First-principles data

When HgSeTe4Zn4 [No. 107] is calculated with DFT (LDA), the V/N is 24 Å³/atom.

We ran DFT-PBEsol on BaYPb [I4/mmm] and found that its V/N is 36 Å³/atom.

We ran PET-MAD-S 1.6 (machine-learned potential) on BeP4Si2Zn [No. 39] and found that its V/N is 18 Å³/atom.

We ran DFT-PBEsol on CGe3Si2 [No. 156] (+1% equibiaxial strain in (10-10)) and found that its V/N is 18 Å³/atom.

When C4H6Se2 [Fdd2] is calculated with r2SCAN+D3(BJ), the V/N is 14 Å³/atom.

We ran DFT-PBEsol on La6In2C [Fm-3m] (at 6 GPa) and found that its V/N is 25 Å³/atom.

When antiperovskite InNTi3 is calculated with DFT-PBEsol, the V/N is 14 Å³/atom.

Measurements on C8H6F3NO (P-1) find a volume of 10.30 Å³/atom (150 K, diffraction). When C8H6F3NO [No. 2] is calculated with PET-OMat-S+D3(BJ) (machine-learned potential), the V/N is 10 Å³/atom.